First-principles data

G0W0@r²SCAN run on monoclinic hafnium(IV) oxide, r²SCAN-relaxed geometry finished: calculated least direct gap = 6.33 eV; vs measured: smallest direct gap 5.61 eV (monoclinic, powder, 300 K, diffuse reflectance)
vdW-DF3-opt2 run on copper indium ditelluride (I-42d) finished: calculated band gap = 0.00 eV; vs measured: band gap 0.98 eV (chalcopyrite)